{"formula": "WAsBr", "case": "ultrathin sheet", "xc": "r2SCAN", "lowest zone-center optical phonon frequency (negative if imaginary) [cm-1]": 138.3}
{"formula": "silicon carbide", "sg": "R-3m, rhombohedral", "case": "-1.6% [11-20] uniaxial strain", "xc": "PBE", "average lateral strain [%]": 0.195}
{"formula": "ordered InGa0.5Al0.5Se3", "sg": "R3, rhombohedral", "case": "-1% [11-20] uniaxial strain", "xc": "PBE", "atomic volume [Å³ per atom]": 24.1}
{"formula": "BaMgHfTiO6", "sg": "F-43m", "xc": "HSE06", "calculated band gap E_g [eV]": 2.87}
{"formula": "W2MoO9", "sg": "P-3m1, trigonal", "xc": "HSE06@PBE", "calculated minimum direct band gap [eV]": 2.161}
{"formula": "CrPbSTe", "sg": "R3m, rhombohedral", "xc": "PBEsol", "remark": "not the ground state", "density of states N(E) averaged over approximately E_F ± 0.2 eV [states/eV per atom]": 0.454, "mean Fermi velocity ⟨v_F⟩ [10⁵ m/s]": 4.968, "DOS spin polarization near E_F [%]": 36.60, "largest atomic spin magnetic moment [μ_B]": 2.720}
{"formula": "La2VMoN4", "sg": "P-6m2, hexagonal", "xc": "PET-MAD-S 1.6 (machine-learned potential)", "lowest zone-center optical phonon frequency (negative if imaginary) [cm-1]": 75.77}
{"formula": "CuNbO3", "sg": "R-3c, rhombohedral", "xc": "PBE", "atomic volume [Å³ per atom]": 11.3, "measured": "CuNbO3 (C2/m): volume = 13.54 Å³/atom (diffraction)"}